DFT results

Compound	Space group	Case	Theory	Remark	ω_max(Γ) [cm^-1]	expt.
GaAsS4	I-4, No. 82	-	r2SCAN	without LO-TO splitting	408	-
La4Ni2Zn2BC	I4/mmm	-	HSE06	without LO-TO splitting	731	-
HgZn3S3Se	R3m	-	r2SCAN	without LO-TO splitting	302	-
hexagonal palladium silicide	-	-	HSE06	without LO-TO splitting	354	-
RbCsMgBrCl3	I4mm, No. 107	ε_biax = +2% in the (001) plane	PBEsol	without LO-TO splitting	280	-
Sn4SSeTe2	Pm	-	r2SCAN+rVV10	without LO-TO splitting	263	-
Al4PAs2Sb	Pmm2	-	PET-OMAD-S (machine-learned potential)	without LO-TO splitting	409	-
Zr3N2	R-3m, No. 166	-	PET-OMat-S (machine-learned potential)	without LO-TO splitting	455	-
SrAg2Al3	P6/mmm, No. 191	-	SG4	without LO-TO splitting	355	-
CdZnSi2As4	I-4	+1% biaxial strain in the (100) plane	HSE06	without LO-TO splitting	395	-
Cd2ZrO4	Imma	-	PBEsol	without LO-TO splitting	621	-
W3Fe5	P4/mmm	-	EAM (force field)	without LO-TO splitting	265	-
LiN3	R-3m	-	BLYP+D3(BJ)	without LO-TO splitting	2109	LiN3 (C2/m): highest zone-centre phonon 2092 cm⁻¹ (infrared-active asymmetric azide stretch)
Sr2SeH2	I4/mmm, No. 139	shear strain of +2.25% between the [110] and [001] directions	LDA	without LO-TO splitting	951	-
MgCu2GeSe4	I-42m, No. 121	uniaxially strained by +3% along [001]	PBEsol	without LO-TO splitting	291	-
TiNbC2	R3m, No. 160	-	HSE06	without LO-TO splitting	736	-